Simulation summary

At the HSE06 hybrid DFT level, Mo1 Ta5 W4 [#123] (-3% uniaxial strain along [110]) shows a mean atomic volume of 17 Å^3/atom.
At the DFT (PBEsol) level, I1 Ni1 O6 Rb1 [#149] shows a computed lowest direct band-gap energy E$_{dir}$ of 1.225 eV.
According to r2SCAN meta-GGA, Ta2Os [P-3m1] has an enthalpy of formation of -0.2 eV/atom.
At the MACE-MPA-0 (machine-learned potential) level, Bi2 Se1 Sr4 [#139] shows a Hill-averaged shear modulus G$_{H}$ of 8.19 GPa, a Young's modulus (Voigt–Reuss–Hill average) of 22.08 GPa, an elastic modulus C$_{11}$ of 55.60 GPa, an elastic modulus C$_{12}$ of 4.53 GPa, an elastic modulus C$_{13}$ of 9.59 GPa and an elastic modulus C$_{33}$ of 59.16 GPa.
At the DFT (PBEsol) level, Cd1 In5 La1 [#123] shows a bulk modulus B$_{0}$ of 53 GPa.
According to AM05, Co4 Ni5 Ru1 [#156] (remark: doubtful: it includes the strain energy of another functional's geometry) has an enthalpy of formation of 0.1 eV/atom.
According to AM05, bct Sn [I4/mmm] has a near-Fermi-level density of states (DOS, window half-width ≈ 0.2 eV) of 0.531 states/eV per atom, an average Fermi velocity of 15.39 10⁵ m/s, a Hill-averaged shear modulus G$_{H}$ of 13.43 GPa, a Young's modulus (Voigt–Reuss–Hill average) of 37.30 GPa, an elastic modulus C$_{11}$ of 61.14 GPa and an elastic modulus C$_{12}$ of 49.58 GPa. Measurements on Sn (I41/amd) find a shear modulus of 18.4 GPa (cast) and a Young's modulus of 55 GPa (298 K).
At the r2SCAN meta-GGA level, Ca2 Ga1 Pd2 Sn3 [#8] (at 0.5 GPa) shows an a-axis length of 10.83 Å, a cell length b of 4.454 Å, a cell length c of 7.252 Å, a theoretical density of 6.824 g/cm³, an average nearest-neighbor distance ⟨d$_{NN}$⟩ of 2.791 Å and a mean Pd-site bond distance (CN = 9) of 2.897 Å.
At the DFT (PBEsol) level, Co2 Mn3 Ni7 [#47] (-0.75% uniaxial strain along [100]) shows a computed E$_{gap}$ of 0.0 eV.
According to r2SCAN meta-GGA, Co2RhNi2Al5 [Amm2] (-0.5% biaxial strain in the (010) plane) has a mean atomic volume of 12 Å^3/atom.
According to DFT (PBEsol), Ag2 La1 O2 Sb1 Se2 [#99] has a mean atomic volume of 18 Å^3/atom.
At the r2SCAN meta-GGA level, ZrW2NbC4 [C2/m] (+2.4% biaxial strain in the (001) plane) shows a distance from niobium to the furthest atom in its first coordination sphere of 2.290 Å and an out-of-plane strain ε$_{⊥}$ for the (001) orientation of -1.409 %.
According to r2SCAN meta-GGA, TlPbCl3 [Pnma] has an enthalpy of formation of -1.3 eV/atom.
According to OFR2, Cu7Cd [Fm-3m] has a computed E$_{gap}$ of 0.0 eV.
At the DFT (PBEsol) level, trinickel phosphide (Ni$_{3}$P) [#82] (+2.4% uniaxial strain along [001]) shows a mean atomic volume of 11 Å^3/atom. As measured, unstrained Ni3P (I-4) has a volume of 10.98 Å³/atom (diffraction).
According to r²SCAN-L, Ca3 Ge6 Sr1 [#6] (remark: doubtful: it includes the strain energy of another functional's geometry) has an enthalpy of formation of -0.4 eV/atom.
According to DFT-LDA, Mo3 Nb1 Se7 Te1 [#156] (+2% biaxial strain in the (0001) plane) has a computed E$_{gap}$ of 0.0 eV.
According to PBE0, C1 Cd1 F1 K1 O3 [#187] has a computed E$_{gap}$ of 4.4 eV. In the lab, it shows an optical gap of 5.11 eV (powder, diffuse reflectance).
According to MACE-MPA-0 (machine-learned potential), Ba1 O3 V1 [#11] has a mean atomic volume of 18 Å^3/atom.
At the GAM level, Ca1 O8 Sr1 W2 [#82] shows an enthalpy of formation of -2.3 eV/atom.
According to HSE06+D3(BJ), S8 Ti3 Zr1 [#166] has a computed E$_{gap}$ of 0.6 eV.
According to r2SCAN meta-GGA, Co2 Ni3 Pt1 [#166] has an enthalpy of formation of -0.1 eV/atom.
At the r2SCAN meta-GGA level, IrSn4 [Ccce] (-3.6% biaxial strain in the (010) plane, other dimensions held) shows an average nearest-neighbor distance ⟨d$_{NN}$⟩ of 2.714 Å, a distance from iridium to the closest atom in its first coordination shell of 2.714 Å and a distance from iridium to the furthest atom in its first coordination sphere of 2.716 Å.
According to HSE06 hybrid DFT, Ag1 Au1 Cu6 Zn4 [#139] has a computed E$_{gap}$ of 0.0 eV.